Compound, Space group, Case, experiment, Theory, Remark, Result
L21 GdAg2In, -, -, -, r2SCAN, -, crystallographic density D_x 9.47 g/cm³; ΔE vs. competing phases -17 meV per atom; cohesive energy (E_coh) 3.42 eV/atom; density of states at the Fermi level 0.33 per eV per atom
nickel(II) dichromate, P21, -, -, PBE, -, calculated band gap E_g 1.06 eV
LiThAsTe, R3m, -, -, r2SCAN+rVV10, -, crystallographic density D_x 6.64 g/cm³; ΔE vs. competing phases 119 meV per atom
Li3YO3, Pm-3m, -, -, "HSE06, on r2SCAN's cells", -, pressure coefficient of the HSE06 band gap -24.1 meV per GPa; derivative of the HSE06 energy gap with respect to the logarithm of the volume 2.55 eV
Mg7Zr2S11, C2/m, -, -, HSE06, -, calculated band gap E_g 2.44 eV
CaBi3, Pm-3m, -, -, r2SCAN, -, crystallographic density D_x 9.02 g/cm³; ΔE vs. competing phases 74 meV per atom; cohesive energy (E_coh) 2.63 eV/atom; density of states at the Fermi level 0.41 per eV per atom
MnSeO3, Pnma, -, -, a study of an altermagnet's splitting in HSE06 (with r2SCAN+rVV10's k-mesh correction), from a coarse k-mesh, average altermagnetic splitting ⟨ΔE⟩ from HSE06 0.007 eV
Sn2Sb4Te2Se3, R-3m, -, -, PBE, -, crystallographic density D_x 6.03 g/cm³; ΔE vs. competing phases 6 meV per atom; cohesive energy (E_coh) 2.95 eV/atom; density of states at the Fermi level 0.022 per eV per atom
Mn2SbN3, Cmc21, -, -, r2SCAN+rVV10, -, crystallographic density D_x 5.63 g/cm³; ΔE vs. competing phases 300 meV per atom; cohesive energy (E_coh) 4.17 eV/atom
TaNi2Be, Fm-3m, -, -, PBE, -, magnetic moment 0.00 μB/atom
EuZnSi, P63/mmc, -, -, PBE, -, magnetic moment 2.34 μB/atom
MnV6O7, R-3, -, -, r2SCAN+U, -, crystallographic density D_x 5.52 g/cm³; ΔE vs. competing phases 25 meV per atom
Tl2HgO2, C2/m, -, -, r2SCAN+rVV10, -, mean atomic volume 20.9 Å³ per atom
silver difluoride, Cmmm, -, AgF2 (Pbca): ordered moment 0.7 μB (for Ag), r2SCAN, -, largest local moment 0.33 Bohr magnetons; saturation magnetization 0.00 T; energy of the lowest non-ferromagnetic order relative to the ferromagnetic state -22 meV per magnetic atom
LiCr2O4, Pmc21, transition: Curie, -, "r2SCAN+U fit to orders, Monte Carlo", -, Curie temperature from energy mapping 333 K
Cu2Fe5S8, P-42m, -, -, r2SCAN, -, calculated band gap E_g 0.32 eV
Tl2NiSbO5, P1, -, -, r2SCAN, -, crystallographic density D_x 7.81 g/cm³; ΔE vs. competing phases 55 meV per atom; cohesive energy (E_coh) 3.99 eV/atom
K2CaSnTe4, I-42m, -, -, r2SCAN+rVV10, -, mean atomic volume 35.1 Å³ per atom
Ba2HgAs2, Cmc21, -, -, r2SCAN, -, mean atomic volume 32.9 Å³ per atom
BaLaMnO4, P4/nmm, -, -, r2SCAN+U+rVV10, -, crystallographic density D_x 6.53 g/cm³; ΔE vs. competing phases 15 meV per atom; density of states at the Fermi level 0.14 per eV per atom
BaSiH2, P21/m, -, -, HSE06, -, "calculated smallest direct band-gap energy E_g,dir 0.69 eV; crystallographic density D_x 3.83 g/cm³; ΔE vs. competing phases 31 meV per atom"
LaMn2N2, I4/mmm, -, -, r2SCAN, -, mean atomic volume 13.1 Å³ per atom
CsAc2CuSe4, Cmcm, compare: mixture, -, PBE against the same mixture, -, ΔE_PBE vs. competing-phase mixture -2 meV per atom
Li3Mg2ZnN3, Imm2, -, -, r2SCAN, -, crystallographic density D_x 3.27 g/cm³; ΔE vs. competing phases -1 meV per atom; cohesive energy (E_coh) 3.32 eV/atom
AgHg2AuO4, P-1, -, -, vdW-DF3-opt2, -, ΔH_f -0.30 eV/atom
ZnBe3Se4, P-43m, -, -, r2SCAN, -, magnetic moment 0.00 μB/atom
β-silver(I) molybdate, -, -, -, TASK, -, calculated energy difference ΔE_g between the smallest direct and fundamental band gaps in TASK 0.14 eV
Nb6BS3, P6322, -, -, LDA, -, mean atomic volume 15.1 Å³ per atom
BaHgF4, I4/mcm, -, -, r2SCAN, -, ΔH_f -2.87 eV/atom
Na2HgS2, C2/m, -, -, r2SCAN+rVV10, -, mean atomic volume 24.1 Å³ per atom
BaYCuTe2S, Cmcm, -, -, HSE06, -, calculated band gap E_g 1.30 eV
VRuPt, I41/amd, -, -, r2SCAN, -, largest local moment 0.77 Bohr magnetons; saturation magnetization 0.13 T; magnitude of the spin polarization at the Fermi level 40 %; energy of the lowest non-ferromagnetic order relative to the ferromagnetic state 28 meV per magnetic atom